Calculated properties

r2SCAN predicts that In5AlP4Sb2 (P3m1) (on the lattice of In5AlAs4Sb2) has a shear modulus (Hill average) of 27.86 GPa, a Young's modulus (Hill average) of 68.73 GPa, an elastic constant C11 of 81.73 GPa, an elastic constant C12 of 24.88 GPa, an elastic constant C13 of 19.12 GPa and an elastic constant C33 of 97.59 GPa.
HSE06 gives the yttrium zinc tin oxide Y2ZnSnO6 (C2/m, #12) a calculated smallest direct gap of 4.412 eV and a median energy of the optical transitions of 10.20 eV.
SevenNet-0 (machine-learned potential) gives Co5Ni intermetallic (Cmmm, #65) (+1.6% [100] uniaxial strain) a volume of 10.9 Å³ per atom.
PBEsol predicts that AuCuAgSn intermetallic (Ama2, #40) has a density of states within about 0.2 eV of the Fermi level of 0.271 states/eV per atom.
HSE06 predicts that NbIr2 intermetallic (C2/m, #12) (at the lattice parameters of CrIr2) has a calculated band gap of 0.00 eV.
SevenNet-0+D3(BJ) (machine-learned potential) predicts that carbon dioxide (CO2) (P42/mnm, #136) (P = 1.5 GPa) (remark: doubtful: it relaxed to a cell whose proportions differ from the given one's by over 8%; without LO-TO splitting) has a top optical phonon of 2327 cm⁻¹. Experiment gives CO2 (alpha-CO2 (cubic), Pa-3) a highest zone-centre phonon of 2344 cm⁻¹ (film, 65 K, infrared transmission spectroscopy).
MACE-MPA-0 (machine-learned potential) predicts that the lanthanum aluminum oxide La4Al2O (I4/mmm, #139) has a bulk modulus of 50 GPa.
PET-OMat-S (machine-learned potential) predicts that sodium tetraselenophosphate (Na3PSe4) (Pmn21, #31) has an energy of formation of -0.70 eV per atom.
r2SCAN+D3(BJ) predicts that tetragonal yttrium disilicide has a volume of 18.8 Å³ per atom. Experiment gives YSi2 (P6/mmm) a volume of 17.53 Å³/atom (diffraction).
GW (G0W0 from r2SCAN) predicts that Se2Cl (C2/m) has a calculated smallest direct gap of 1.846 eV.
N12 gives ordered Ti2NiSi1.5Ge0.5 (Amm2, #38) an energy of formation of -0.91 eV per atom.
PBEsol predicts that ordered CdS0.6Se0.2Te0.2 (R3m, #160) (P = 8 GPa) has a volume of 19.8 Å³ per atom.
r2SCAN predicts that cadmium hafnate (CdHfO3) (R-3, #148) has a volume of 13.1 Å³ per atom.
optB86b-vdW predicts that ordered SnReSe2.5Te1.5 (P3m1, #156) (P = 6 GPa) (remark: doubtful: the average over energy may be far from the value at the Fermi level itself, and can even change the other way) has a density of states within about 0.4 eV of the Fermi level of 0.598 states/eV per atom.
LDA gives BaMnAl6 intermetallic (P4/mmm, #123) an orbital moment of the most magnetic element of 0.036 μB, a Poisson's ratio (Hill average) of 0.277, a longitudinal speed of sound in a polycrystal of 5.607 km/s, a transverse speed of sound in a polycrystal of 3.115 km/s and an elastic Debye temperature of 383.4 K.
PBEsol gives SrZnO2 (R-3m) (-2% biaxial strain in the (10-10) plane) a mean electron mass of 0.52 electron masses.
HSE06 predicts that InPbCsBr5Cl (P1, #1) (P = 1.5 GPa) has a mean electron mass of 0.63 electron masses.
r2SCAN predicts that Ti6CoPd intermetallic (Pm-3, #200) (remark: without LO-TO splitting) has a top optical phonon of 294 cm⁻¹.
HSE06+D3(BJ) predicts that C13H10N4O5 (C2, #5) (P = 2 GPa) (remark: doubtful) has a hole mass (harmonic mean over directions) of 2.474 m_e.
DD-r2SCANH predicts that ilmenite-type magnesium metagermanate has a calculated smallest direct gap of 7.650 eV. Experimentally, MgGeO3 (Pbca) has an optical gap of 5.68 eV (polycrystal, 295 K, diffuse reflectance).
r2SCAN gives the zinc lanthanum gold telluride Zn2LaAuTe4 (P2/m, #10) (P = 2 GPa) (remark: doubtful: the cell's symmetry or starting geometry may have kept it from a lower structure) a lattice constant a of 7.043 Å, a lattice constant b of 4.306 Å, a lattice constant c of 7.393 Å, a density of 7.600 g/cm³, a mean distance to the nearest neighbour of 2.758 Å and a shortest distance from Zn to its first shell of neighbours of 2.625 Å.
MACE-MPA-0 (machine-learned potential) predicts that the europium silver gold arsenide Eu2AgAuAs2 (P-6m2, #187) (+3% [1-100] uniaxial strain, lateral dimensions fixed) has an energy relative to the unstrained cell of 6.719 meV/atom and a uniaxial stress, positive in tension of 2.843 GPa.
HSE06+D3 predicts that C14H8Se2 (P21/c, #14) has a calculated band gap of 3.22 eV.
rev-vdW-DF2 predicts that ZrW2S8 (P-3m1) has a hole mass (harmonic mean over directions) of 0.731 m_e.
LDA gives Au5Ni4 intermetallic (C2/m, #12) (in the ferromagnetic phase) (remark: doubtful) a spin polarisation near the Fermi level of -27.48 %.
r2SCAN predicts that ordered Ca2AsCl0.5I0.5 (R-3m, #166) (R-3m chemical order, 20% hetero-pairs) has a volume of 29.7 Å³ per atom.
PBEsol predicts that Fe4Al3Ge (P4/mmm) has a lowest optical phonon at the zone centre (negative if imaginary) of 122.5 cm⁻¹.
PBEsol gives the potassium silver barium antimonide KAgBa2Sb2 (P-6m2, #187) a calculated band gap of 0.00 eV.
HSE06 gives Pd2In intermetallic (C2/m, #12) a calculated band gap of 0.00 eV.
r2SCAN gives Mg3Be3SeTe5 (P3m1, #156) a hole mass (harmonic mean over directions) of 0.549 m_e.
r2SCAN predicts that MnPd3Ag4 intermetallic (Immm, #71) (opposite spins on successive (110) layers) has a net moment of 0.00 μB per atom.
HSE06 gives Zr8Mo (I4/mmm) a volume of 22.3 Å³ per atom.